cubic RhYTe in F4̄3m (-2.4% biaxial strain in the (111) plane, other dimensions held) was studied in r2SCAN0, where its calculated Eg (direct) equals 1.924 eV. orthorhombic ordered Ga₀.₇₅Al₀.₂₅As₀.₂₅Sb₀.₇₅ in Pmm2 (-2.4% biaxial strain in the (100) plane) was studied in DFT-PBEsol, where its calculated Eg (direct) equals 0.352 eV. Na2CsNbO4 in I-42m (on the lattice of Na2TlNbO4) was studied in DFT-r2SCAN, where its calculated Eg (direct) equals 4.756 eV. PbSn2S2Se in Cmc21 was studied in DFT-HSE06, where its calculated Eg (direct) equals 1.164 eV. trigonal Al₅GaP₆ in P3m1 was studied in DFT-PBEsol, where its calculated Eg (direct) equals 2.113 eV. trigonal Zn₃Hg₂MgS₆ in P3m1 (at 0.5 GPa) was studied in evGW0@r2SCAN, where its calculated Eg (direct) equals 1.961 eV. PtS in P42/mmc (+2% uniaxial strain along [100]) was studied in GW (G0W0 from r2SCAN), where its calculated Eg (direct) equals 1.459 eV. When unstrained PtS (P42/mmc) is measured, the optical gap is 0.8 eV (298 K). orthorhombic Ag₂TeO₄ in Fddd was studied in SCAN+rVV10 (remark: doubtful: the gap is so narrow that the bands may be crossed or inverted), where its calculated Eg (direct) equals 0.139 eV. orthorhombic Sc₂SrO₄ in Ama2 (+1% biaxial strain in the (010) plane, other dimensions held) was studied in DFT (LDA), where its calculated Eg (direct) equals 3.526 eV. Within DFT-r2SCAN, InGa2Al3As6 in P3m1 (+3% biaxial strain in the (0001) plane) is found to have a calculated Eg (direct) of 0.682 eV. Within DFT-HSE06, diamond-cubic Ge in Fd-3m (at 3 GPa) is found to have a calculated Eg (direct) of 1.176 eV. Within DFT-HSE06, hexagonal BeNaAs in P6₃/mmc is found to have a calculated Eg (direct) of 2.122 eV. rhombohedral Sn₃NO₄F₃ in R3 (at 10 GPa) was studied in HISS, where its calculated Eg (direct) equals 2.371 eV. Li4HgN2 in R-3m was studied in r2SCAN+D3(BJ), where its calculated Eg (direct) equals 1.645 eV. beta-GaSe (+1.5% uniaxial strain along [1-100], other dimensions held) was studied in CAM-B3LYP, where its calculated Eg (direct) equals 4.175 eV. In experiments on unstrained GaSe (P63/mmc), the smallest direct gap is 1.97 eV (powder, diffuse reflectance). Within mBJ, monoclinic MgB₂SeS₃ in Cm (+0.75% biaxial strain in the (100) plane) is found to have a calculated Eg (direct) of 3.168 eV. Within DFT-HSE06, trigonal MoMgTeO₆ in P312 is found to have a calculated Eg (direct) of 1.973 eV and a mh* (harmonic average over directions) of 1.317 m₀. InAlPAs in P3m1 (at 3 GPa) was studied in PBEsol+D3, where its calculated Eg (direct) equals 1.315 eV. Within GW (G0W0 from PBEsol), rhombohedral TlAsF₆ in R3̄ (-1.5% biaxial strain in the (11-20) plane) is found to have a calculated Eg (direct) of 8.693 eV. Within evGW0@r2SCAN, orthorhombic GaYMgO₄ in Imma is found to have a calculated Eg (direct) of 5.007 eV. tetragonal CuLiAuPSe₄ in I4̄ (+1.5% uniaxial strain along [001], other dimensions held) was studied in SCAN0, where its calculated Eg (direct) equals 2.382 eV, its total energy per atom referenced to zero strain equals 0.646 meV atom⁻¹ and its stress along the uniaxial loading direction (positive for tension) equals 0.861 GPa. Within optB88-vdW, monoclinic Sr₃Ba₃S₂Se₄ in C2 is found to have a calculated Eg (direct) of 2.641 eV. Within HISS+SOC, rhombohedral LaSrSbS in R3m (on the lattice of SrLaAsS) is found to have a calculated Eg (direct) of 0.971 eV. Within DFT-HSE06, wurtzite BP is found to have a calculated Eg (direct) of 3.671 eV. Experiment gives BP (F-43m) a smallest direct gap of 4.25 eV (film, photo- and electroreflectance). trigonal HfAgCsF₆ in P312 (+4.5% shear strain between [1-100] and [11-20]) was studied in DFT-r2SCAN, where its calculated Eg (direct) equals 3.897 eV. SnZr3SSe7 in P3m1 was studied in HSE06+D3(BJ), where its calculated Eg (direct) equals 1.565 eV and its mh* (harmonic average over directions) equals 0.448 m₀. Ag2TeI4 in I4/m (+1.6% biaxial strain in the (100) plane, other dimensions held) was studied in SOGGA11-X, where its calculated Eg (direct) equals 4.054 eV. Within rev-vdW-DF2, orthorhombic Ta₂O₅ in Cmmm (+3.6% shear strain between [100] and [010]) is found to have a calculated Eg (direct) of 2.992 eV. In the lab, unstrained Ta2O5 (Amm2) shows a band gap of 4.0 eV (powder, diffuse reflectance). Li6AgAuO2 in P-6m2 was studied in mTASK, where its calculated Eg (direct) equals 1.918 eV. Within DFT-r2SCAN, tetragonal CdAs₂ in I4₁22 (-3% biaxial strain in the (110) plane) is found to have a calculated Eg (direct) of 1.298 eV. Within WC, BaTaBiO6 in P312 is found to have a calculated Eg (direct) of 1.567 eV. Within DFT-HSE06, SnBr2 in C2/m (on the lattice of SnCl2) is found to have a calculated Eg (direct) of 2.260 eV. Measurements on unstrained SnBr2 (Pnma) find a band gap of 3.4 eV.